{"formula": "BiIn2Cu2", "sg": "P3m1, #156", "xc": "PET-OMat-S (machine-learned potential)", "lowest optical phonon at the zone centre (negative if imaginary) [cm⁻¹]": 30.81}
{"formula": "Rh3MoZr2", "sg": "R-3m, #166", "xc": "PET-OMat-S (machine-learned potential)", "elastic constant C44 [GPa]": 47.83, "Poisson's ratio (Hill average)": 0.340, "longitudinal speed of sound in a polycrystal [km/s]": 5.442, "transverse speed of sound in a polycrystal [km/s]": 2.683, "elastic Debye temperature [K]": 348.6}
{"formula": "CdSn2O3", "sg": "Cmme, #67", "xc": "DFT-LDA", "density of states within about 0.4 eV of the Fermi level [states/eV per atom]": 0.184}
{"formula": "NiP2O6", "sg": "P-1", "xc": "DFT (PBEsol)", "density [g/cm³]": 3.235, "mean distance to the nearest neighbour [Å]": 1.568, "lattice constant a [Å]": 4.893, "lattice constant b [Å]": 8.593, "lattice constant c [Å]": 9.111, "mean distance from the P site to its first shell of neighbours [Å]": 1.543}
{"formula": "CuGe4Se2Te3", "sg": "Cm", "xc": "PET-MAD-S 1.6 (machine-learned potential)", "energy of formation [eV per atom]": -0.1}
{"formula": "TiZrO4", "sg": "P-4m2, #115", "case": "at 10 GPa", "xc": "DFT (PBEsol)", "lowest optical phonon at the zone centre (negative if imaginary) [cm⁻¹]": -129.9}
{"formula": "ZrHf2CP", "sg": "R3m, #160", "xc": "DFT (PBEsol)", "computed band gap [eV]": 0.0}
{"formula": "rock-salt VC", "sg": "Fm-3m", "case": "+0.8% biaxial strain in the (001) plane", "experiment": "unstrained VC (Fm-3m): volume 9.14 Å³/atom (diffraction)", "xc": "DFT (PBEsol)", "volume [Å³ per atom]": 9}
{"formula": "TiZrHfSiO8", "sg": "I-4m2, #119", "xc": "DFT (PBE)", "lattice constant a [Å]": 6.744, "lattice constant c [Å]": 6.214, "density [g/cm³]": 5.566, "mean distance to the nearest neighbour [Å]": 1.794, "shortest distance from Si to its first shell of neighbours [Å]": 1.650, "longest distance from Si to its first shell of neighbours [Å]": 1.650}
{"formula": "Sb2Se3", "sg": "Pnma, #62", "case": "under biaxial strain of -1% in the (100) plane", "xc": "DFT-LDA", "hole mass (harmonic mean over directions) [m_e]": 0.351, "energy relative to the unstrained cell [meV/atom]": 1.341, "mean in-plane stress, positive in tension [GPa]": -0.828}
{"formula": "CuCdO2", "sg": "P3m1, #156", "xc": "DFT (PBEsol)", "density of states within about 0.2 eV of the Fermi level [states/eV per atom]": 0.622, "spin polarisation near the Fermi level [%]": -30.58, "largest spin moment on one atom [μB]": 0.464}
{"formula": "ZnAl2O4 spinel", "sg": "Fd-3m", "xc": "DFT (PBE)", "mean electron mass [electron masses]": 0.34}
{"formula": "ZrO2", "sg": "P4_2/nmc, #137", "case": "under biaxial strain of +1.5% in the (110) plane", "experiment": "unstrained ZrO2 (P42/nmc): a = 3.599, c = 5.159 Å (powder X-ray diffraction); unstrained ZrO2 (tetragonal, P42/nmc): density 6.1 g/cm³ (high-temperature form)", "xc": "DFT (PBE)", "lattice constant a [Å]": 3.639, "lattice constant c [Å]": 5.359, "density [g/cm³]": 5.767, "mean distance to the nearest neighbour [Å]": 2.079, "shortest distance from Zr to its first shell of neighbours [Å]": 2.079, "longest distance from Zr to its first shell of neighbours [Å]": 2.079}
{"formula": "Hf3Si5C8", "sg": "P-4, #81", "xc": "rSCAN", "computed smallest direct gap [eV]": 0.802}
{"formula": "TiAl3O6", "sg": "R3", "xc": "MACE-MPA-0 (machine-learned potential)", "shear modulus (Hill average) [GPa]": 110.8, "Young's modulus (Hill average) [GPa]": 283.8, "elastic constant C11 [GPa]": 408.2, "elastic constant C12 [GPa]": 168.8, "elastic constant C13 [GPa]": 119.2, "elastic constant C33 [GPa]": 327.0}
{"formula": "NbBiO4", "sg": "Cmmm, #65", "xc": "DFT (PBE)", "hole mass (harmonic mean over directions) [m_e]": 0.360}
{"formula": "NaHgVO4", "sg": "Cmcm", "xc": "PBE+U", "net moment [μB per atom]": 0.0}
{"formula": "MnCuMg6O8", "sg": "P4/mmm, #123", "xc": "PBE+U", "net moment [μB per atom]": 0.3}
{"formula": "V4ZrN5", "sg": "Immm, #71", "case": "+1.2% [100] uniaxial strain", "xc": "DFT (PBEsol)", "volume [Å³ per atom]": 9}
{"formula": "TaGaBa2N4", "sg": "P4mm, #99", "xc": "r2SCAN+rVV10", "computed band gap [eV]": 1.1}
{"formula": "hcp Rh", "sg": "P63/mmc", "experiment": "Rh (Fm-3m): volume 13.75 Å³/atom (diffraction)", "xc": "MEAM (force field)", "volume [Å³ per atom]": 14}
{"formula": "Nb2Si4C5", "sg": "R-3m", "xc": "optB88-vdW", "density of states within about 0.4 eV of the Fermi level [states/eV per atom]": 0.219}
{"formula": "Sn4AgAuPd4", "sg": "Pm, #6", "case": "sheared by +4.5% between the [100] and [010] axes", "xc": "optB88-vdW", "density of states within about 0.2 eV of the Fermi level [states/eV per atom]": 0.344}
{"formula": "CdO", "sg": "Fm-3m", "experiment": "formation enthalpy -258.2 kJ/mol (fcc, 298 K)", "xc": "DFT-LDA", "energy of formation [eV per atom]": -1.2}
{"formula": "HfZrN2F2", "sg": "P-4m2", "case": "+2% uniaxial strain along [110]", "xc": "DFT (PBEsol)", "energy relative to the unstrained cell [meV/atom]": 5.458, "uniaxial stress, positive in tension [GPa]": 8.194}
{"formula": "1T-TaSe2", "experiment": "TaSe2 (phase not stated): bulk modulus 44 GPa", "xc": "rVV10", "bulk modulus [GPa]": 43}
{"formula": "SnGaY", "sg": "P-62m, #189", "xc": "SevenNet-l3i5 (machine-learned potential)", "volume [Å³ per atom]": 24}
{"formula": "GeSi2O6", "sg": "C2, #5", "case": "under biaxial strain of +1.2% in the (010) plane", "xc": "DFT (PBE)", "volume [Å³ per atom]": 14}
{"formula": "GaBSb2", "sg": "C2/m, #12", "xc": "SevenNet-0 (machine-learned potential)", "energy of formation [eV per atom]": 0.4}
{"formula": "Fe4CoPd", "sg": "Pm", "xc": "r2SCAN meta-GGA", "remark": "doubtful: it includes the strain energy of another functional's geometry", "energy of formation [eV per atom]": 0.0}
{"formula": "Au2La", "sg": "Imma, #74", "xc": "DFT (PBEsol)", "energy of formation [eV per atom]": -0.8}
{"formula": "WTe2", "case": "2D form", "xc": "PW91", "ionization potential [eV]": 4.8}